Computed values

AcBrS (Pbca), (2 1 1) face
functional: r²SCAN+rVV10
γ_surf: 0.52 J m⁻²

Ag2NiO2 (C2/m)
functional: r2SCAN
remark: the magnetic order is undecided
net spin moment: 0.19 μB per atom

BaThSc2Si2 (P4/nmm)
functional: r2SCAN
net spin moment: 0.09 μB per atom

Ca4H2O5 (P-3m1)
functional: r²SCAN+rVV10
crystallographic density D_x: 3.02 g/cm³
decomposition energy (negative if stable): 11 meV/atom
crystal binding energy relative to isolated atoms: 5.24 eV per atom

ScAu2Ga (Fm-3m), (111) surface
functional: r²SCAN+rVV10
E_vac − E_F: 4.74 eV

AcNiGe2 (I41/amd)
functional: r2SCAN
V/N: 20.7 Å³/atom

Ir2Be (I4/mmm)
functional: PBE
calculated bandgap energy: 0.00 eV

ErNi2Sn2 (P4/nmm)
functional: r2SCAN
V/N: 18.8 Å³/atom

AuNd2Si3 (Imm2), (1 1 0) face
functional: r2SCAN
γ_surf: 1.19 J m⁻²

H|Si3|H at −2% strain with 19.5×10¹² electrons per cm²
functional: VASP (PBE, rigid bands)
bandgap Stark shift: -14 meV

LaTa7W2 (P4/nmm)
functional: r2SCAN
ΔE_f: 0.03 eV per atom

F–Si(O)(O)–O–Si(NH)–H dimers at +1% strain
functional: PBE
energy cost of strain and steric crowding: 1.15 eV per dimer
ionisation potential: 5.21 eV

ZrO2: monoclinic ZrO2 with 1 N, 1 Ti and 1 H added, and 1 Zr removed, in charge state −2, structure 427e2e
functional: our DFT code (PBEsol)
ΔE vs. initial structure: -2.23 eV

Ga20Lu9O48Sc3 (R32)
functional: r2SCAN
ΔE_f: -2.77 eV per atom

B2 LaTe
functional: PBE
largest local moment: 0.25 μB
μ_0M_s: 0.09 T
absolute value of the spin polarization at E_F: 9 %
energy advantage of parallel spin alignment over the best alternative arrangement: 15 meV per magnetic atom

cubic Cl6HfK2
functional: r²SCAN+rVV10
V/N: 26.9 Å³/atom

PtTe2 (P-3m1)
functional: vdW-DF-cx
V/N: 24.5 Å³/atom
experiment: volume 24.43 Å³/atom (diffraction)

Cu2O with Ca impurities at 10^17 cm⁻³, grown at 900 °C under conditions corresponding to 0 on a scale from anion-poor (0) to anion-rich (1)
functional: VASP (PBEsol with hybrid band edges)
log10 of the compensating charge concentration in cm⁻³: 18.88

PbPtS2 (P4bm)
functional: a learned potential, on slabs that it relaxed and DFT didn't
Wulff-averaged surface energy from slabs optimized by a machine learning interatomic potential without DFT relaxation: 0.59 J m⁻²
Wulff area fraction of the main facet family from slabs relaxed with a machine-learning potential but not with DFT: 66 %
flatness of the Wulff construction from slabs optimized with a machine-learned interatomic potential and not with DFT: 1
Wulff shape elongation (MLIP-relaxed slabs, no DFT relaxation): 2.56
equilibrium morphology sphericity (slabs optimised by ML potential, not by DFT): 0.81

F4MoO4U (P321)
functional: r²SCAN+rVV10
crystallographic density D_x: 4.68 g/cm³
decomposition energy (negative if stable): 41 meV/atom
crystal binding energy relative to isolated atoms: 5.61 eV per atom

BiGeScTe4 (R3m)
functional: r²SCAN+rVV10
ΔE_f: -0.59 eV per atom

4H-SiC sample with 10^19.5 aluminum impurity atoms per cubic centimeter, grown at an anion share of 1 and a temperature of 1850 °C
functional: VASP (PBEsol)
log10 of the free hole concentration p in cm⁻³: 18.75
thermal ionisation energy of the acceptor: 0.160 eV
supersaturation of the dopant: -0.732 eV

B4Os3Re (P-6m2)
functional: r2SCAN
V/N: 10.4 Å³/atom

CuGaO2, doped with 10^20.5 cm⁻³ Mg, grown at 1100 °C with anion share 1 and copper share 1
functional: our DFT code (r²SCAN)
log10 of the free hole concentration p in cm⁻³: 20.25